molybdenum mononitride (MoN) (space group P6̄m2, #187), on the lattice of TaN / LDA / DOS(EF) 0.586 states/eV per atom / Fermi velocity averaged over the Fermi surface 5.934 10⁵ m/s
Al3P2As (space group P3m1) / PBE / theoretical band gap 1.4 eV
HfSiC₂ (space group R3m, #160) / PBEsol (remark: doubtful) / directionally averaged hole effective mass (harmonic mean) 1.204 m0
BiSbS₃, two-dimensional structure / PBEsol / average in-plane Young's modulus Y2D 71.79 N/m
W₃MoS₄Te₄ (space group P3m1, #156) / PBE (remark: doubtful: the gap is so narrow that the bands may be crossed or inverted) / theoretical lowest direct band-gap energy E_dir 0.061 eV
SrBiCuS₃ (space group Cmcm, #63) / PBE (remark: doubtful) / electron effective mass m* 0.40 m0
Pt₂Ga₃ (space group P3̄m1, #164) / PBE / atomic volume 17 Å³/atom; vs expt.: volume = 15.95 Å³/atom (diffraction)
NbMo (space group Cmmm, #65) / SCAN / DOS within ~0.2 eV of EF 0.609 states/eV per atom / Fermi velocity averaged over the Fermi surface 7.764 10⁵ m/s
Pb₂CoZnS₄ (space group P4/mmm, #123), at 3 GPa / PBEsol / DOS within ~0.2 eV of EF 0.561 states/eV per atom / spin polarization near EF -70.93 % / maximum local spin moment 1.239 μ_B
TiMoC (space group P3m1, #156) / r²SCAN / DOS within ~0.2 eV of EF 0.468 states/eV per atom / Fermi velocity averaged over the Fermi surface 2.020 10⁵ m/s
cubic STO (space group Pm3̄m, #221), +1.5% biaxial strain in the (111) plane / LDA / theoretical lowest direct band-gap energy E_dir 1.974 eV; vs expt.: unstrained SrTiO3 (perovskite, Pm-3m): smallest direct gap = 3.75 eV (ellipsometry)
hafnium tetrachloride (HfCl₄) (space group P2/c, #13), -0.75% biaxial strain in the (001) plane / PBE0@PBE / theoretical lowest direct band-gap energy E_dir 6.234 eV